ilmenite-type LiNbO<sub>3</sub> [No. 148] was studied in MACE-MPA-0 (machine-learned potential), where its second-order elastic constant C<sub>44</sub> equals 15.18 GPa. Co<sub>2</sub>FeAl [No. 123] was studied in MACE-MPA-0 (machine-learned potential), where its second-order elastic constant C<sub>44</sub> equals 133.9 GPa. Within SevenNet-l3i5 (machine-learned potential), ZnCd<sub>2</sub>Mn<sub>3</sub>Te<sub>6</sub> [No. 149] (remark: not the ground state) is found to have a second-order elastic constant C<sub>44</sub> of 5.92 GPa and an ω<sub>max</sub>(Γ) of the simulation cell of 153.6 1/cm. LiYHfZr [No. 156] was studied in PET-OMat-S (machine-learned potential), where its second-order elastic constant C<sub>44</sub> equals 12.83 GPa and its ν<sub>VRH</sub> equals 0.315. Within MACE-MPA-0+D3(BJ) (machine-learned potential), ordered In<sub>0.5</sub>Ga<sub>0.5</sub>S<sub>0.5</sub>Se<sub>0.5</sub> [No. 186] is found to have a second-order elastic constant C<sub>44</sub> of 16.11 GPa and a ν<sub>VRH</sub> of 0.245. ordered Lu<sub>3</sub>Al<sub>0.5</sub>Ga<sub>0.5</sub>O<sub>6</sub> [No. 148] was studied in SevenNet-l3i5 (machine-learned potential), where its second-order elastic constant C<sub>44</sub> equals 68.34 GPa, its ω<sub>max</sub>(Γ) of the simulation cell equals 626.5 1/cm, its E<sub>mix</sub> (ref. Lu<sub>3</sub>AlO<sub>6</sub> and Lu<sub>3</sub>GaO<sub>6</sub>, both R-3) equals -5.482 meV atom⁻¹, its ν<sub>VRH</sub> equals 0.309, its longitudinal acoustic velocity (polycrystalline average) equals 5.451 km/s and its shear sound speed (polycrystalline) equals 2.867 km/s. Within MACE-MPA-0 (machine-learned potential), FePd [P-6m2] is found to have a second-order elastic constant C<sub>44</sub> of 48.23 GPa, a ν<sub>VRH</sub> of 0.338, a longitudinal acoustic velocity (polycrystalline average) of 5.081 km/s, a shear sound speed (polycrystalline) of 2.514 km/s and a θ<sub>D</sub> from elastic constants of 347.7 K. SrCdSnH<sub>2</sub> [No. 156] was studied in DFT-r2SCAN (remark: doubtful), where its second-order elastic constant C<sub>44</sub> equals 26.38 GPa, its ν<sub>VRH</sub> equals 0.239, its longitudinal acoustic velocity (polycrystalline average) equals 3.603 km/s, its shear sound speed (polycrystalline) equals 2.110 km/s and its θ<sub>D</sub> from elastic constants equals 259.4 K. L10 PdNi [P4/mmm] was studied in MEAM (force field), where its second-order elastic constant C<sub>44</sub> equals 92.09 GPa, its ν<sub>VRH</sub> equals 0.343, its longitudinal acoustic velocity (polycrystalline average) equals 5.140 km/s, its shear sound speed (polycrystalline) equals 2.515 km/s and its θ<sub>D</sub> from elastic constants equals 356.6 K. chalcopyrite ZnSiAs<sub>2</sub> was studied in PET-OMAD-S+D3(BJ) (machine-learned potential), where its second-order elastic constant C<sub>44</sub> equals 58.81 GPa, its ν<sub>VRH</sub> equals 0.264, its longitudinal acoustic velocity (polycrystalline average) equals 5.307 km/s, its shear sound speed (polycrystalline) equals 3.006 km/s and its θ<sub>D</sub> from elastic constants equals 362.3 K. When it is measured, the Debye temperature is 347 K (chalcopyrite, calorimetric, 0 K value, low-temperature specific heat). Within MACE-MPA-0 (machine-learned potential), InGaAlP3 [P3m1] is found to have a second-order elastic constant C<sub>44</sub> of 32.21 GPa. Within MACE-MPA-0+D3(BJ) (machine-learned potential), Y2O3 [R-3c] is found to have a second-order elastic constant C<sub>44</sub> of 62.74 GPa, a ν<sub>VRH</sub> of 0.311, a longitudinal acoustic velocity (polycrystalline average) of 6.522 km/s, a shear sound speed (polycrystalline) of 3.418 km/s and a θ<sub>D</sub> from elastic constants of 465.0 K. As measured, Y2O3 (Ia-3) has a Poisson's ratio of 0.3 (polycrystal, 99.99% dense, ultrasonic pulse-echo). As measured, Y2O3 (bixbyite, Ia-3) has a Debye temperature of 460 K. As measured, Y2O3 (cubic, Ia-3) has a longitudinal speed of sound of 6.66 km/s (polycrystal, 298 K, resonance) and a transverse speed of sound of 3.609 km/s (polycrystal, 298 K, resonance). Within PET-OMAD-S (machine-learned potential), WSiC<sub>2</sub> [No. 156] is found to have a second-order elastic constant C<sub>44</sub> of 53.61 GPa, a ν<sub>VRH</sub> of 0.341, a longitudinal acoustic velocity (polycrystalline average) of 6.255 km/s, a shear sound speed (polycrystalline) of 3.071 km/s and a θ<sub>D</sub> from elastic constants of 454.7 K. ScIrSi<sub>3</sub> [No. 107] was studied in MACE-MPA-0 (machine-learned potential), where its second-order elastic constant C<sub>44</sub> equals 45.87 GPa. Al₄GaInN₆ [R3, No. 146] was studied in PET-OMAD-S+D3(BJ) (machine-learned potential), where its second-order elastic constant C<sub>44</sub> equals 83.77 GPa, its ω<sub>max</sub>(Γ) of the simulation cell equals 730.1 1/cm and its E<sub>mix</sub> (ref. GaAl<sub>2</sub>N<sub>3</sub> and InAl<sub>2</sub>N<sub>3</sub>, both R3) equals -2.787 meV atom⁻¹. MgZn3Si4N8 [R-3m] was studied in SevenNet-l3i5 (machine-learned potential), where its second-order elastic constant C<sub>44</sub> equals 27.31 GPa, its ω<sub>max</sub>(Γ) of the simulation cell equals 762.6 1/cm, its E<sub>mix</sub> (ref. ZnSiN<sub>2</sub> and MgSiN<sub>2</sub>, both R-3m) equals -9.805 meV atom⁻¹ and its ν<sub>VRH</sub> equals 0.355. Within PET-OMat-S (machine-learned potential), Ga<sub>2</sub>S<sub>3</sub> [No. 167] is found to have a second-order elastic constant C<sub>44</sub> of 11.54 GPa, a ν<sub>VRH</sub> of 0.374, a longitudinal acoustic velocity (polycrystalline average) of 5.207 km/s, a shear sound speed (polycrystalline) of 2.338 km/s and a θ<sub>D</sub> from elastic constants of 295.5 K. CoCu<sub>3</sub> [No. 166] was studied in MACE-MPA-0 (machine-learned potential), where its second-order elastic constant C<sub>44</sub> equals 45.11 GPa. Within MACE-MPA-0 (machine-learned potential), TiTaO<sub>4</sub> [No. 119] is found to have a second-order elastic constant C<sub>44</sub> of 34.09 GPa. Within PET-OMAD-S (machine-learned potential), ordered PdPtSi<sub>0.5</sub>Ge<sub>1.5</sub> [No. 107] is found to have a second-order elastic constant C<sub>44</sub> of 54.76 GPa, an ω<sub>max</sub>(Γ) of the simulation cell of 358.1 1/cm, an E<sub>mix</sub> (ref. Pd<sub>4</sub>SiGe<sub>3</sub> and Pt<sub>4</sub>SiGe<sub>3</sub>, both I4mm) of 6.581 meV atom⁻¹, a ν<sub>VRH</sub> of 0.374, a longitudinal acoustic velocity (polycrystalline average) of 4.262 km/s and a shear sound speed (polycrystalline) of 1.911 km/s. La<sub>2</sub>NiS<sub>4</sub> [No. 139] was studied in MACE-MPA-0 (machine-learned potential), where its second-order elastic constant C<sub>44</sub> equals 20.65 GPa. Fe<sub>2</sub>CoPd [No. 123] was studied in EAM (force field), where its second-order elastic constant C<sub>44</sub> equals 98.68 GPa. Within SevenNet-l3i5 (machine-learned potential), ordered In<sub>0.5</sub>AlGa<sub>0.5</sub>O<sub>3</sub> [No. 146] is found to have a second-order elastic constant C<sub>44</sub> of 87.29 GPa, an ω<sub>max</sub>(Γ) of the simulation cell of 681.1 1/cm, an E<sub>mix</sub> (ref. InAl<sub>3</sub>O<sub>6</sub> and InGa<sub>3</sub>O<sub>6</sub>, both R3) of 1.565 meV atom⁻¹, a ν<sub>VRH</sub> of 0.282, a longitudinal acoustic velocity (polycrystalline average) of 7.645 km/s and a shear sound speed (polycrystalline) of 4.214 km/s. Within PET-OMat-S (machine-learned potential), Cd2Zn3S4Te [R3m] is found to have a second-order elastic constant C<sub>44</sub> of 18.25 GPa, a ν<sub>VRH</sub> of 0.328, a longitudinal acoustic velocity (polycrystalline average) of 4.178 km/s, a shear sound speed (polycrystalline) of 2.114 km/s and a θ<sub>D</sub> from elastic constants of 244.1 K. Within PET-MAD-S 1.6 (machine-learned potential), PbCdTe<sub>2</sub> [No. 166] is found to have a second-order elastic constant C<sub>44</sub> of 21.24 GPa. BiSbSe<sub>2</sub>Te [No. 166] was studied in SevenNet-l3i5+D3(BJ) (machine-learned potential), where its second-order elastic constant C<sub>44</sub> equals 21.92 GPa and its ν<sub>VRH</sub> equals 0.290. Sn2Ge3Si3 [P3m1] was studied in PET-OMat-S (machine-learned potential), where its second-order elastic constant C<sub>44</sub> equals 31.21 GPa, its ν<sub>VRH</sub> equals 0.241 and its Vickers hardness predicted by an empirical model equals 5.449 GPa. Within GFN1-xTB (tight binding), Si4GeSn3 [R3m] is found to have a second-order elastic constant C<sub>44</sub> of 23.54 GPa, a ν<sub>VRH</sub> of 0.326 and a Vickers hardness predicted by an empirical model of 3.789 GPa. Within SevenNet-l3i5 (machine-learned potential), Hg<sub>3</sub>Zn<sub>3</sub>Se<sub>5</sub>Te [No. 156] is found to have a second-order elastic constant C<sub>44</sub> of 9.65 GPa and a ν<sub>VRH</sub> of 0.370. Within EAM (force field), ZrTiTa12 [R-3] is found to have a second-order elastic constant C<sub>44</sub> of 55.70 GPa, an ω<sub>max</sub>(Γ) of the simulation cell of 277.4 1/cm and an E<sub>mix</sub> (ref. TiTa<sub>6</sub> and ZrTa<sub>6</sub>, both R-3) of -7.652 meV atom⁻¹. Within PET-OMat-S+D3(BJ) (machine-learned potential), InGaAlAs<sub>3</sub> [No. 156] is found to have a second-order elastic constant C<sub>44</sub> of 27.63 GPa. Within DFT-PBE, chalcopyrite CdSiAs<sub>2</sub> [No. 122] is found to have a second-order elastic constant C<sub>44</sub> of 41.89 GPa, a ν<sub>VRH</sub> of 0.276, a longitudinal acoustic velocity (polycrystalline average) of 4.557 km/s, a shear sound speed (polycrystalline) of 2.534 km/s and a θ<sub>D</sub> from elastic constants of 287.4 K.